DFT results

| compound | space group | system | method | remark | result | measured |
|---|---|---|---|---|---|---|
| Ta₂LaLuO₈ | P2, No. 3 | - | r²SCAN | - | calculated minimum direct band gap 4.663 eV | - |
| W | Im-3m | -4.5% biaxial strain in the (001) plane, other dimensions held | r²SCAN | - | average DOS within approximately ±0.2 eV of the Fermi level 0.412 states/eV per atom; mean magnitude of the group velocity on the Fermi surface 9.530 10⁵ m/s; ΔE vs. the undeformed cell 173.8 meV per atom; mean in-plane normal stress in the tension-positive convention -44.23 GPa | - |
| InGa2AlO6 | R3 | - | GGA-PBE | without LO-TO splitting | highest Γ-point phonon frequency 649 cm^-1 | - |
| CrLaSeO₆ | P3̄1c, No. 163 | - | r²SCAN | - | net magnetic moment μ 0.33 μB/atom | - |
| Sb2STe2 | - | sheet, +1.5% biaxial strain in its plane | GGA-PBEsol | doubtful | VBM depth below vacuum 5.02 eV | - |
| ZnMgO₂ | R3̄m, No. 166 | - | r²SCAN | - | calculated minimum direct band gap 3.935 eV | ZnMgO2 (alloy, P63mc): band gap = 4.5 eV (film) |
| IrOS | Cmmm, No. 65 | - | MACE-MPA-0 (machine-learned potential) | - | average volume per atom 14.3 A^3/atom | - |
| B1 CrN | - | - | GGA-PBEsol | not the ground state | net magnetic moment μ 0.92 μB/atom | - |
| HfSSe | R3m | - | LDA | doubtful: it includes the strain energy of another functional's geometry | E_form -1.32 eV atom⁻¹ | - |
| SnO | - | 2D slab | HSE | - | calculated energy gap 3.23 eV | - |
| ZrC | Fm3̄m, No. 225 | fixed TiC cell | GGA-PBE | - | average DOS within approximately ±0.2 eV of the Fermi level 0.126 states/eV per atom | - |
| WHfSiGe | Pmmm, No. 47 | - | GGA-PBE | - | average DOS within approximately ±0.4 eV of the Fermi level 0.528 states/eV per atom; Voigt–Reuss–Hill shear modulus 69.92 GPa; VRH-averaged elastic modulus E 182.9 GPa; frequency of the highest optical mode at Γ in the computed cell 319.4 cm^-1; Poisson's ratio ν_H in the Hill approximation 0.308; longitudinal acoustic velocity (polycrystalline average) 4.663 km s⁻¹ | - |
| In₈CuAg₃ | C222, No. 21 | ε_[100] = -1.6%, uniaxial | PBE+D3(BJ) | - | average DOS within approximately ±0.4 eV of the Fermi level 0.368 states/eV per atom | - |
| CrSe2 | - | sheet, +2% uniaxial strain in its plane, at right angles to a shortest lattice vector | GGA-PBE | - | average DOS within approximately ±0.2 eV of the Fermi level 0.777 states/eV per atom; spin polarization ratio near the Fermi energy 84.73 %; maximum atom-resolved spin moment 2.369 μ_B; ΔE vs. the undeformed cell 2.136 meV per atom; 2D uniaxial stress σ (positive in tension) 0.947 N/m | - |
| CuSe | P4/nmm, No. 129 | - | PBE+D3(BJ) | - | ρ 6.637 g/cm3; mean NN distance 2.423 Å; cell length a 3.698 Å; c lattice constant 5.214 Å; shortest interatomic distance involving Cu 2.423 Å | CuSe (klockmannite, P63/mmc): density = 5.99 g/cm³ (natural mineral) |
| Al₄Ga₃PAs₆ | Cm, No. 8 | +2% biaxial strain in (100), no Poisson relaxation | HSE06@PBE | - | calculated energy gap 1.50 eV | - |